Simulation summary

crystal & space group & case & theory & remark & result & measured \\
\hline
Mo1 N1 W1 & I-4m2, No. 119 & - & LDA & - & average DOS within approximately ±0.4 eV of the Fermi level 0.629 states/eV per atom & - \\
Li4PCl & R-3m & (11-20) surface, 6.3 Å film & PBE0@PBE & - & IP 4.85 eV & - \\
MgZnSe2 & R3m & (11-20) surface, 4.1 Å film & PET-OMAD-S+D3(BJ) (machine-learned potential) & - & E_surf 0.58 J/m2 & - \\
Si2SeS3 & C2 & - & PBE+D3 & - & calculated band-gap energy 2.71 eV & - \\
As1 Cl3 I3 Sb1 & - & two-dimensional crystal & PBE & doubtful & conduction band minimum below the vacuum level 4.14 eV & - \\
In1 N2 Sc1 & P4/mmm, No. 123 & - & PBEsol & without LO-TO splitting & top zone-centre optical mode 508 cm-1 & - \\
C2 Nb1 Ta1 & P-6m2, No. 187 & (11-20) surface, film 6.2 angstroms in thickness & PBE & - & avg. NN distance r_NN 2.104 Å; distance between the top and bottom atomic planes of the slab 4.513 Å; shortest interatomic distance 2.032 Å & - \\
orthorhombic PtSi & - & (010) surface, film 7.3 angstroms in thickness & CHGNet 0.3.0 (machine-learned potential) & - & E_surf 0.72 J/m2 & - \\
Ca3 Hg4 Sr3 & Amm2, No. 38 & - & PET-OMAD-S (machine-learned potential) & - & arithmetic mean of the Voigt and Reuss shear moduli 10.70 GPa; polycrystalline Young's modulus (Hill) 28.44 GPa & - \\
In1 Sb1 Se3 & R3m, No. 160 & two-dimensional crystal, 2L & r2SCAN+D4 & - & calculated lowest direct bandgap 0.965 eV & bulk In1 Sb1 Se3 (Pnma): band gap = 0.92 eV (optical measurement) \\
N6 Nb4 Ta1 V1 & P-6, No. 174 & - & MACE-MPA-0 (machine-learned potential) & - & Debye temperature (elastic) 467.9 K & - \\
Ga1 In1 N3 Sc1 & Cm, No. 8 & - & PET-MAD-S 1.6+D3(BJ) (machine-learned potential) & - & highest Γ-point phonon frequency of the simulation cell 686.1 cm-1 & - \\
WMo & P21/m & (001) surface, 20.5 Å film & PBEsol & - & avg. NN distance r_NN 2.649 Å; distance between the top and bottom atomic planes of the slab 18.87 Å; shortest interatomic distance 2.503 Å & - \\
Nb2 O8 Sc1 Y1 & P2, No. 3 & - & r2SCAN & - & hole effective mass m_h* harmonically averaged over directions 2.401 m_e & - \\
Na1 O4 Ti2 & Fd-3m, No. 227 & - & PBEsol & - & formation energy -2.85 eV/atom & - \\
Ga2 In2 S1 Se3 & P3m1, No. 156 & - & HSE06 & - & calculated largest energy gap near the Fermi level 1.444 eV; calculated E_LUMO − E_HOMO 1.444 eV & - \\
Mg2 S3 Se1 Zn2 & P3m1, No. 156 & Sb substitutional on Se (Sb_{Se}), +1.6% biaxial strain in the (0001) plane (indexed on the ordered cell), 1 in 4 & PBEsol & - & ΔE_sub 2.40 eV & - \\
Cl4 Cs2 In1 Li1 & P4mm, No. 99 & Se substitutional on Cl (Se_{Cl}) (next to 1 Li), 1 of 16 replaced & r2SCAN0 & - & calculated E_LUMO − E_HOMO 2.640 eV; net spin magnetisation per cell 1 μ_B; maximum spin magnetic moment on a single atom 0.523 μ_B & - \\
Ge1 Pt2 Si1 & Pmma, No. 51 & (100) surface, film 5.0 angstroms in thickness & LDA & - & average DOS within approximately ±0.2 eV of the Fermi level 0.166 states/eV per atom & - \\
Mg1 O2 Zn1 & Pmmn, No. 59 & (010) surface, film 8.5 angstroms in thickness & PBEsol & - & IP 5.22 eV & - \\
Cd1 Mg1 S1 Te1 & P3m1, No. 156 & - & PBEsol & - & length of lattice vector a 4.324 Å; unit-cell edge length c 7.049 Å; crystallographic density D_x 4.311 g/cm3; avg. NN distance r_NN 2.548 Å; shortest interatomic distance 2.434 Å & - \\
β-Ge3N4 & P63/m & (0001) surface, 6.2 Å film & PBEsol & - & conduction band minimum below the vacuum level 5.04 eV & - \\
Cl1 F1 Li2 & P4/mmm, No. 123 & (110) surface, film 7.1 angstroms in thickness & r2SCAN & - & IP 7.70 eV & - \\
As2 Ga1 In3 Sb2 & P3m1, No. 156 & Ge substitutional on Ga (Ge_{Ga}), 1 of 4 replaced & PBEsol & doubtful & net spin magnetisation per cell 0.218 μ_B; maximum spin magnetic moment on a single atom 0.033 μ_B & - \\
Ga1 In4 N6 Y1 & P-3m1, No. 164 & - & PBEsol & - & crystallographic density D_x 7.867 g/cm3; avg. NN distance r_NN 2.299 Å; length of lattice vector a 3.284 Å; unit-cell edge length c 15.86 Å; average bond length from Y to its 6 closest atoms 2.342 Å; average bond length from Ga to its 6 closest atoms 2.217 Å & - \\
C1 Ta1 W1 & P3m1, No. 156 & neutral W monovacancy (V_{W}), pure-element reservoirs, 27-atom supercell & MS2 & doubtful: it includes the strain energy of another functional's geometry & ΔE_f 3.40 eV & - \\
Nb1 O5 Ta1 & P-1, No. 2 & - & WC & - & calculated band-gap energy 2.70 eV & - \\
Li2 Pb1 Sn1 & Fm-3m, No. 225 & (110) surface, film 7.4 angstroms in thickness & PBEsol & - & WF 4.01 eV & - \\
Ge3 N8 Zr3 & C2, No. 5 & Al substitutional on Ge (Al_{Ge}) (site 2 of 2), 1 of 6 replaced & TPSS & - & calculated largest energy gap near the Fermi level 1.665 eV; calculated E_LUMO − E_HOMO 0.000 eV & - \\
Cd2 S1 Se2 Zn1 & Cm, No. 8 & - & HSE06 & - & calculated largest energy gap near the Fermi level 1.819 eV; calculated E_LUMO − E_HOMO 1.819 eV & - \\
L12 Ni3Fe & Pm-3m, No. 221 & Mn substitutional on Fe (Mn_{Fe}), 1 of 8 replaced & PBE & - & length of lattice vector a 3.547 Å; average distance from the impurity site to the 12 nearest atoms 2.525 Å; ΔV/V (per-atom volumes) 0.199 % & - \\
Rh1 Si3 Th1 & I4mm, No. 107 & neutral Si monovacancy (V_{Si}) (5-fold site), 25 atoms per supercell & r2SCAN & - & average outward displacement of the defect's nearest neighbors 0.151 Å; largest displacement magnitude among host-lattice atoms 0.212 Å & - \\